Compound & Space group & measured & Method & Volume per atom [Å³ per atom] \\
\hline
CuBiSeO & P4/nmm & - & DFT (r2SCAN) & 17.3 \\
Ge2SiN4 & R3m & - & DFT-PBEsol & 9.4 \\
SiC & R$\bar{3}$m & SiC (R3m): volume 10.33 Å³/atom (diffraction) & non-SCC DFTB (tight binding) & 11.0 \\
Al2InB3Sb5As & P1 & - & PET-OMat-S (machine-learned potential) & 23.9 \\
AlIn$_2$PAs$_2$ & Cm & - & SevenNet-l3i5 (machine-learned potential) & 26.5 \\
NbZrHf$_3$C$_3$N$_2$ & Imm2 & - & PET-MAD-S 1.6 (machine-learned potential) & 12.0 \\
Ag & - & volume 16.87 Å³/atom (diffraction) & PET-MAD-S 1.6 (machine-learned potential) & 17.5 \\
EuBa$_3$O$_4$ & Pm$\bar{3}$m & - & MACE-MPA-0 (machine-learned potential) & 20.8 \\
Hg2Zn3S4Se & Imm2 & - & PET-MAD-S 1.6 (machine-learned potential) & 22.6 \\
Ba2TiSnO6 & P4/mmm & - & DFT-PBEsol & 13.3 \\
hcp Al & - & Al (Fm-3m): volume 16.60 Å³/atom (diffraction) & DFT-PBEsol & 16.4 \\
AsSbI$_6$ & R3 & - & PBE+D3(BJ) & 38.2 \\
SnRb$_2$ClI$_5$ & I4mm & - & DFT-PBE & 45.4 \\
zircon ThGeO$_4$ & - & volume 14.24 Å³/atom (diffraction) & r2SCAN+D3(BJ) & 14.3 \\
NbScSr$_2$O$_6$ & P4/mmm & - & DFT-PBEsol & 13.1 \\
Al$_3$As$_2$P & Cmc2$_1$ & - & SevenNet-l3i5 (machine-learned potential) & 22.5 \\
In$_3$AlP$_2$AsSb & Pmm2 & - & DFT-PBE & 27.8 \\
Nb$_3$Zr$_2$C$_2$N$_3$ & Cm & - & DFT-PBEsol & 11.3 \\
GaIn$_2$As$_3$ & Imm2 & - & PET-MAD-S 1.6+D3(BJ) (machine-learned potential) & 26.1 \\
AlGa$_5$SbAs$_5$ & P2 & - & DFT (r2SCAN) & 23.7 \\
Sn$_2$Au & Pbca & volume 23.72 Å³/atom (diffraction) & DFT (r2SCAN) & 24.6 \\
Rh$_3$Hf$_3$SiGe$_2$ & P$\bar{6}$ & - & DFT-PBEsol & 15.9 \\
ordered Hg$_{0.25}$Zn$_{0.75}$S & Cm & - & Stillinger-Weber (force field) & 21.2 \\
Cs$_4$As$_3$Cl$_3$ & Cm & - & optB88-vdW & 40.4 \\